Simulation summary

According to HSE06+D3(BJ), GeSe2 in C2/m has a computed widest gap near the Fermi level of 1.593 eV and a computed gap between filled and empty levels of 1.593 eV. Experiment gives GeSe2 (P21/c) a band gap of 2.74 eV (at an unstated temperature).
At the r2SCAN+D3(BJ)-ATM level, Ti2Pd2Sn in R-3m, rhombohedral shows a density of states within about 0.2 eV of the Fermi level of 0.498 states/eV per atom, a spin polarisation near the Fermi level of 67.62 % and a largest spin moment on one atom of 0.900 μB.
According to DFT (PBEsol), Cd incorporated on the Ca sublattice in SrCaAg3 in Cmcm, orthorhombic (1 in 6) has a substitution energy of 0.38 eV.
At the optB88-vdW level, the (11-20) facet of BaSrPt2Ga2 in P-3m1, trigonal (4.4 Å film) shows a work function of 2.92 eV.
According to MS-PBEl, ordered Nb3Se0.75S0.25 in Fm-3, cubic has a density of states within about 0.4 eV of the Fermi level of 0.545 states/eV per atom.
According to DFT (LDA), Heusler NbNi2Ga in Fm-3m, cubic has a density of states within about 0.2 eV of the Fermi level of 0.612 states/eV per atom and a mean Fermi velocity of 3.256 10⁵ m/s.
At the hybrid DFT (HSE06) level, Sc4CSe2S in Cmmm, orthorhombic shows a formation energy of -1.60 eV/atom.
At the hybrid DFT (HSE06) level, Hf3MnIr2 in P4/mmm, tetragonal shows a density of states within about 0.2 eV of the Fermi level of 0.377 states/eV per atom.
According to DFT (PBEsol), the (10-10) facet of FeCo5 in P-62m, hexagonal (14.8 Å film) has a magnetic moment of 1.77 μB/atom.
According to DFT (r2SCAN), Pt incorporated on the Au sublattice (next to 2 Au and 10 Cu) in Au3Cu13 in Amm2, orthorhombic (1 in 6) has a lattice constant a of 7.283 Å, a lattice constant b of 7.418 Å, a lattice constant c of 7.474 Å, a mean distance from the doped site to its 12 nearest neighbours of 2.634 Å and a change in volume per atom of -0.544 %.
According to r2SCAN+D3(BJ), AsP in P3m1, trigonal has a lattice constant a of 3.437 Å, a lattice constant c of 4.441 Å, a density of 3.870 g/cm³, a mean distance to the nearest neighbour of 2.369 Å and a mean spacing of the layers of 4.441 Å.
At the PET-MAD-S 1.6+D3(BJ) (machine-learned potential) level, ordered In0.8Al0.2Sb in I-4m2, tetragonal shows a formation energy of -0.20 eV/atom.
At the DFT (PBEsol) level, Co3RuNi2Ga6 in I4mm, tetragonal shows a magnetic moment of 0.04 μB/atom.
At the hybrid DFT (HSE06) level, CaF2 in Fm-3m, cubic shows a hole mass (harmonic mean over directions) of 1.951 m_e.
According to hybrid DFT (HSE06), a (100) film of SrIr2Si2 (about 8 Å thick (on the ordered crystal's own axes), with Ni for the outermost Ir) has a computed band gap of 0.00 eV.
According to DFT (PBEsol), the (010) surface of Al5NAs4 in Cm (5.8 Å film) has a computed smallest direct gap of 0.504 eV.
At the r2SCAN0 level, CoAsP in P21/c, monoclinic shows an onset of strong absorption (10 per μm) of 1.952 eV, a reflectance at 589 nm of 48.37 %, a refractive index at 589 nm of 5.412, an extinction coefficient at 589 nm of 0.904, a refractive index at 193 nm of 1.986 and an extinction coefficient at 193 nm of 2.938.
According to optB88-vdW, CuAu-type NiPt has a density of states within about 0.4 eV of the Fermi level of 1.529 states/eV per atom, a spin polarisation near the Fermi level of -27.44 % and a largest spin moment on one atom of 0.615 μB. Experimentally, Ni0.5Pt0.5 (alloy, Fm-3m) has an ordered moment of 0.28 μB (for Ni, magnetic diffuse neutron scattering).
At the DFT (LDA) level, BaRh6Si4 in P-6m2, hexagonal shows a density of states within about 0.4 eV of the Fermi level of 0.359 states/eV per atom.
According to PBEsol+DMFT, Ru5Ir4 in I4/mmm has a largest lasting moment of a d shell in the paramagnet of 0.113 μB, a largest instantaneous moment of a d shell of 1.580 μB and a mass enhancement of the quasiparticles of 1.118.
According to MS-B86bl, AuCuIn in I4mm, tetragonal has a density of states within about 0.2 eV of the Fermi level of 0.287 states/eV per atom and a mean Fermi velocity of 11.41 10⁵ m/s.
At the DFT (r2SCAN) level, a (110) film of PtGe2 (about 11 Å thick) shows a work function of 4.78 eV.
At the DFT (PBEsol) level, the (0 0 1) facet of Ta3Ga2N in P4132, cubic (3.5 Å film) shows a density of states within about 0.2 eV of the Fermi level of 0.714 states/eV per atom.
At the DFT (PBEsol) level, Ni2CuAuTe8 in C2/m, monoclinic shows a formation energy of -0.15 eV/atom.
According to DFT (r2SCAN), the (1 1 0) facet of Nb2VMo in Fm-3m, cubic (4.5 Å film) has a density of states within about 0.2 eV of the Fermi level of 1.590 states/eV per atom.
At the MACE-MPA-0 (machine-learned potential) level, MgAg2GeO4 in I-4, tetragonal shows a volume of 14.5 Å³/atom.
According to SevenNet-0 (machine-learned potential), Ta2VMn2Co in Cmcm has a formation energy of -0.27 eV/atom.
According to OFR2, Co incorporated on the Ir sublattice (site 2 of 3) in La2Ir5B4 in Fmmm, orthorhombic (1 in 15) has a density of states within about 0.4 eV of the Fermi level of 0.306 states/eV per atom.
According to hybrid DFT (HSE06), Na substituting for Hf in HfZrV4 in F-43m (1 in 4) has a density of states within about 0.4 eV of the Fermi level of 0.941 states/eV per atom.
According to MS-PBEl, neutral H at an interstitial site in Zn7Al in C2/m, monoclinic (32-atom cell, Al-rich) (remark: doubtful: it includes the strain energy of another functional's geometry) has a formation energy of 1.08 eV.
According to HISS, the (0001) surface of Ba3AlN3 in P63/m (11.1 Å film) has a computed band gap of 1.68 eV.
At the DFT (r2SCAN) level, HfZrNb4Mo2B8 in P2/m, monoclinic shows a formation energy of -0.56 eV/atom.